DFT results

Calculations on a free-standing 2D crystal of α-GeSe (3-layer slab) with LDA yield an ionization energy of 4.67 eV. In the lab, GeSe (orthorhombic (GeS-type, Pnma)) shows an ionisation energy of 5.47 eV (photoemission).
With MACE-MPA-0 (machine-learned potential), we obtain for the (11$\bar{2}$0) face of BaAgAs (P6$_3$/mmc) (film 4.5 angstroms in thickness) a surface energy per unit area of 0.65 J m-2.